First-principles data

cesium orthotitanate (Cs₄TiO₄) (I4̄) by DFT-r2SCAN → volume 26.0 Å³ per atom
Sn₃Al₅Ir₈W₂Ta₆Li₃ (R3m) by DFT-r2SCAN → volume 16.9 Å³ per atom
PtVB₃ (Cmcm) by DFT-PBEsol → volume 8.9 Å³ per atom
La2CoRu (Amm2) by DFT-r2SCAN → volume 24.8 Å³ per atom
PtCo (P4/nmm) by DFT-r2SCAN → volume 13.2 Å³ per atom [experiment: PtCo (P4/mmm): volume = 13.34 Å³/atom (diffraction)]
ordered Hf₀.₅Ti₀.₅O₂ (Pmma) by DFT-r2SCAN → volume 12.7 Å³ per atom
CuPt₄Ba₂Sb₃ (P4̄m2) by DFT-r2SCAN → volume 23.1 Å³ per atom
CaLa3Co4Al8 (Cmcm) by DFT-r2SCAN → volume 18.9 Å³ per atom
Pd₂₉Se₄ (P4mm) by DFT (LDA) → volume 15.6 Å³ per atom
RbSr3Nb8O16 (P21/m) by DFT-r2SCAN → volume 13.9 Å³ per atom
Ru₁₆Ti₈Si₈H (Imm2), nonmagnetic calculation by DFT-r2SCAN → volume 12.9 Å³ per atom
ReZnBiO₇ (P3̄) by r2SCAN+rVV10 → volume 14.3 Å³ per atom
ordered Hg₀.₃₇₅Zn₀.₆₂₅SnP₂ (C2) by r2SCAN+rVV10 → volume 23.4 Å³ per atom
As₃Se₄ (C2/m) by r2SCAN+D4 → volume 23.3 Å³ per atom
Zn₄Sb₂O₉ (P3̄c1) by DFT-HSE06 → volume 11.0 Å³ per atom
ThScO₃ (Pnma) by r2SCAN+rVV10 → volume 13.3 Å³ per atom